ZrS2 (I-42d) / PBEsol / electron effective mass: 0.94 m0
bcc W / PBEsol / atomic volume: 15.5 Å^3/atom; vs expt.: volume 15.85 Å³/atom (diffraction)
rhombohedral Ga5AsSb4 (R3m, #160), (10-10) plane strained biaxially by +2%, remaining dimensions unchanged / PET-MAD-S 1.6 (machine-learned potential) / strain energy: 8.360 meV atom⁻¹ / mean in-plane stress (negative in compression): 2.313 GPa
Sn3NbS8, isolated sheet / r2SCAN / mean density of states in a window of roughly ±0.2 eV centred on EF: 0.351 states/eV per atom
stannite-type SnZnAg2S4 / r2SCAN / shear modulus (VRH average): 17.96 GPa / Young's modulus (Voigt–Reuss–Hill average): 49.14 GPa / total-energy difference E − E_Pmn21: 8.36 meV atom⁻¹ / isotropic Poisson ratio (VRH): 0.368 / polycrystalline P-wave velocity: 4.237 km/s
Pb2TiZrO6 (P4/mmm) / r2SCAN / density: 8.066 g/cm3 / average nearest-neighbour interatomic distance: 2.149 Å / lattice parameter a: 4.072 Å / unit-cell parameter c: 8.062 Å / ⟨dNN⟩ (Zr site, 6-fold coordination): 2.064 Å
ZnTa2O6 (C2/m), at 15 GPa / PBE0@PBE / calculated minimum direct energy gap: 6.327 eV; vs expt.: ZnTa2O6 (Pbcn) at ambient pressure: band gap 4.36 eV
hexagonal NbScAs2 (P-6m2, #187), under an applied pressure of 10 GPa / LDA / atomic volume: 17.1 Å^3/atom